Simulation summary

- SrCa3Zn2P4 in Amm2: PET-MAD-S 1.6 (machine-learned potential) cell volume per atom 27 A^3/atom
- CdZn2O3 in Cm, under uniaxial strain of +2.25% in the [100] direction: PBE cell volume per atom 14 A^3/atom
- fcc platinum: r2SCAN cell volume per atom 15 A^3/atom; vs experimental value: volume = 15.08 Å³/atom (diffraction)
- cubic double perovskite Sr2ZnMoO6, 7.5 GPa: PET-MAD-S 1.6+D3(BJ) (machine-learned potential) cell volume per atom 12 A^3/atom; vs experimental value: Sr2ZnMoO6 (I4/m) at ambient pressure: volume = 12.46 Å³/atom (diffraction)
- Co6HfZr2Si6 in C2/m: LDA cell volume per atom 13 A^3/atom
- Sc2MnSe4 in Fd-3m, under uniaxial strain of -4.5% in the [001] direction: PBEsol cell volume per atom 23 A^3/atom
- B6As in R-3m: PET-OMAD-S (machine-learned potential) cell volume per atom 9 A^3/atom
- Si3GeSn2 in Imm2: r2SCAN cell volume per atom 25 A^3/atom
- YAgOSe in R3m, 4 GPa: PET-OMAD-S (machine-learned potential) cell volume per atom 17 A^3/atom
- MgZnO2 in Pmn21, under uniaxial strain of -0.8% in the [001] direction: PBE cell volume per atom 12 A^3/atom
- Zn6SeS2Te3 in P31m: PET-OMat-S (machine-learned potential) cell volume per atom 25 A^3/atom
- Ca2CoAg in P4/mmm, +1% biaxial strain in the (001) plane: revPBE cell volume per atom 24 A^3/atom